Simulation summary

| crystal | symmetry | case | theory | remark | result | measured |
|---|---|---|---|---|---|---|
| Ti3NiO6 | R3 | - | PBE | - | volume 10.4 Å³/atom | - |
| Al₂SrSi₂ | P3̄m1 | - | PBEsol | - | density 2.964 g/cm³; mean nearest-neighbour (NN) spacing 2.644 Å; lattice constant a 4.178 Å; lattice parameter c 7.331 Å; Sr-site bond length averaged over the 6 nearest neighbours 3.138 Å | a = 4.19, c = 7.429 Å (trigonal CaAl2Si2-type, powder XRD) |
| CrHf₂N₃ | C2/m | C2/m atomic arrangement | r2SCAN | doubtful: it includes the strain energy of another functional's geometry | ΔE relative to the C2/c configuration 44.61 meV per atom | - |
| TiAs | Fm-3m | -4.5% biaxial strain in the (001) plane | WC | - | volume 15.5 Å³/atom | - |